Simulation summary

Within B3PW91, YHBr2 in P6_3/mmc (+2.4% biaxial (0001) strain at constant perpendicular cell length) is found to have a computed direct gap Eg,dir of 4.877 eV.

TlCdFCl2 in P21/m was studied in DD-PBE0, where its computed direct gap Eg,dir equals 5.651 eV.

Within HISS+SOC, ZnIn2SnAs4 in I-42m is found to have a computed direct gap Eg,dir of 0.673 eV.

GeSn2SiO8 in Cmm2 (on the lattice of HfSn2SiO8) was studied in LDA, where its computed direct gap Eg,dir equals 0.694 eV.

Within DD-RSH-CAM, Rb2NiF6 (rubidium hexafluoronickelate(IV)) in Fm-3m is found to have a computed direct gap Eg,dir of 8.561 eV.

SiGeO4 in Cc was studied in r²SCAN, where its computed direct gap Eg,dir equals 5.456 eV.

Within r2SCAN0, Rb3NbO4 in Imm2 is found to have a computed direct gap Eg,dir of 5.455 eV.

SnSi2Ge3 in P3m1 (-1.5% biaxial (0001) strain at constant perpendicular cell length) was studied in HSE06 (remark: doubtful), where its computed direct gap Eg,dir equals 0.399 eV.

In4N2S2Se in C2/m was studied in r²SCAN, where its computed direct gap Eg,dir equals 0.634 eV.

AgCuGa2Se4 in I-4 (P = 6 GPa) was studied in HSE06, where its computed direct gap Eg,dir equals 1.608 eV.

CsY2TlSe4 in P-6m2 (+1% uniaxial strain along [0001], other dimensions held) was studied in r²SCAN, where its computed direct gap Eg,dir equals 2.718 eV.

Ba2OTe in P4/nmm (applied [001]–[100] shear of +1.5%) was studied in CAM-B3LYP, where its computed direct gap Eg,dir equals 5.395 eV. In the lab, Ba2OTe (P4/nmm) shows an optical gap of 2.93 eV (for light polarised perpendicular to c, at an unstated temperature, by optical absorption, on a thin flake of a single crystal).

Within HSE06, alpha-gallium sesquioxide in R-3c (biaxially strained by -1.2% in the (10-10) plane) is found to have a computed direct gap Eg,dir of 5.004 eV. In the lab, unstrained Ga2O3 (corundum, R-3c) shows a smallest direct gap of 5.32 eV.

Within M08-SO, WO2Cl2 (tungstyl chloride) in Pmc2_1 is found to have a computed direct gap Eg,dir of 6.038 eV. In the lab, WO2Cl2 (Cc) shows a band gap of 2.8 eV (UV-vis diffuse reflectance).

Within mBJ, BaCaTe2 in P6_3/mmc is found to have a computed direct gap Eg,dir of 2.810 eV.

Within DD-PBE0, ScGaAl2N4 in P-42m (+1.5% biaxial (001) strain at constant perpendicular cell length) is found to have a computed direct gap Eg,dir of 4.504 eV.

NaIn3P2Te2 in P-4m2 (-3% biaxial strain in the (001) plane, other dimensions held) was studied in HSE06, where its computed direct gap Eg,dir equals 1.408 eV, its energy relative to the unstrained structure equals 17.22 meV/atom and its ⟨σ∥⟩ (tension positive) equals -3.130 GPa.

Ga2AlBP4 in P-42m (lattice parameters set to Ga2AlBAs4 values) was studied in B3PW91, where its computed direct gap Eg,dir equals 2.401 eV.

MgCdZnS3 in R3m (uniaxial [11-20] strain of -2%) was studied in PBEsol, where its computed direct gap Eg,dir equals 1.645 eV.

BaB2PbO6 in R-3 (+2% biaxial strain in the (10-10) plane) was studied in DD-r2SCANH, where its computed direct gap Eg,dir equals 5.277 eV.

rocksalt zinc monoxide (applied [110]–[001] shear of +5.4%) was studied in HSE06, where its computed direct gap Eg,dir equals 3.636 eV. Experimentally, unstrained ZnO (wurtzite, P63mc) has a band gap of 3.37 eV.

Within HSE06, ZrMo2O8 in Pmn21 (-1% uniaxial strain along [001]) is found to have a computed direct gap Eg,dir of 4.820 eV.

HfSSe in P-3m1 was studied in sX-LDA, where its computed direct gap Eg,dir equals 1.911 eV.

Within rMGGAC, RbAuI2 in P6_3/mmc is found to have a computed direct gap Eg,dir of 4.131 eV.

Within B3LYP, Cs2Al2As2S in C2/m (P = 6 GPa) is found to have a computed direct gap Eg,dir of 3.056 eV.

K2NbSbO6 in Fm-3m (on the lattice of K2NbBiO6) was studied in DSH, where its computed direct gap Eg,dir equals 4.001 eV.

Within HSE06, BaZnLa2O5 in Immm is found to have a computed direct gap Eg,dir of 4.253 eV.

CdAg2ZrS4 in I-4 (lattice parameters set to CdAg2TiS4 values) was studied in HSE06, where its computed direct gap Eg,dir equals 3.063 eV.

Ba2SnGeO6 in P2_1 was studied in DD-PBE0, where its computed direct gap Eg,dir equals 5.714 eV.

Ag2TeI4 in I4/m (+1.6% biaxial (100) strain at constant perpendicular cell length) was studied in HSE06, where its computed direct gap Eg,dir equals 2.468 eV, its energy relative to the unstrained structure equals 1.161 meV/atom and its ⟨σ∥⟩ (tension positive) equals 0.282 GPa.

CdHg2Zn2Te5 in R3m was studied in B1WC, where its computed direct gap Eg,dir equals 0.739 eV.

SrLa2SnO6 in R-3 was studied in r2SCAN+SOC, where its computed direct gap Eg,dir equals 4.911 eV.